Within MACE-MPA-0 (machine-learned potential), ordered Mg0.2Zn0.8S0.8Se0.2 (space group R3m) (ε_biax = +1.5% in the (10-10) plane) is found to have a ΔE vs. the undeformed cell of 3.362 meV/atom and a half-trace of the in-plane stress tensor (compression negative) of 1.649 GPa. When unstrained MgTe (P63mc) is measured, the volume is 32.42 Å³/atom (diffraction). Within LDA, wurtzite MgTe (ε_biax = -3% in the (0001) plane) is found to have an average volume per atom of 32 Å³ per atom. When InSb (F-43m) is measured, the Knoop hardness is 220 kgf/mm² (25 g load, orientation-dependent), the longitudinal speed of sound is 3.8 km/s, the transverse speed of sound is 1.91 km/s (293 K) and the Debye temperature is 207 K. InSb was studied in PBEsol, where its calculated Vickers hardness (empirical relation) equals 3.066 GPa, its longitudinal wave velocity of the polycrystalline aggregate equals 3.515 km/s, its shear sound speed (polycrystalline) equals 1.892 km/s and its Debye characteristic temperature from elastic data equals 192.9 K. A 2D slab of Bi2InSbS6 was studied in PBEsol, where its harmonic average of the effective mass of holes over crystal directions equals 0.801 m_0. LuYAl2O6 (space group R32) (ε_biax = +2% in the (0001) plane) was studied in PBE (remark: doubtful), where its CBM effective mass equals 0.55 m_0. Within PBE, YScN2 (space group P4/mmm) is found to have an average volume per atom of 13 Å³ per atom. Al4S3Se3 (space group P2/m) was studied in PBE+D3(BJ) (remark: doubtful), where its harmonic average of the effective mass of holes over crystal directions equals 0.571 m_0. Within MS2, ordered Sn0.75Si0.25C (space group P-43m) (ε_biax = +0.5% in the (001) plane) is found to have a harmonic average of the effective mass of holes over crystal directions of 0.500 m_0. Within PET-OMat-S (machine-learned potential), VTi2GeSi5 (space group I4mm) is found to have a softest optical mode frequency at q = 0 (negative if unstable) of 117.2 1/cm. In the lab, MoSSe (P3m1) shows an optical gap of 1.78 eV (film, 1 layer, 0 K, photoluminescence of the neutral exciton). MoSSe (space group P3m1) was studied in HSE06@PBE, where its calculated band-gap energy equals 0.9 eV. Sr2HfTiO6 (space group I4/m) (-1.5% biaxial strain in the (001) plane, other dimensions held) was studied in vdW-DF2, where its ΔE vs. the undeformed cell equals 6.914 meV/atom and its half-trace of the in-plane stress tensor (compression negative) equals -5.571 GPa. HgSnSTe (space group R3m) was studied in MACE-MPA-0 (machine-learned potential), where its average volume per atom equals 27 Å³ per atom. Within r2SCAN, ordered Ba0.5Sr0.5V2O4 (space group P2_1) is found to have a maximum atom-resolved spin moment of 1.880 μB. ordered InGa0.5Al0.5O3 (space group R3) (ε_biax = -4.5% in the (0001) plane) was studied in WC, where its calculated band-gap energy equals 2.4 eV. Within PBE, InVSi2S2 (space group P4mm) is found to have an average volume per atom of 17 Å³ per atom. 1T-VS2 (space group P-3m1) (on the lattice of TiS2) was studied in rev-vdW-DF2, where its calculated band-gap energy equals 0.0 eV.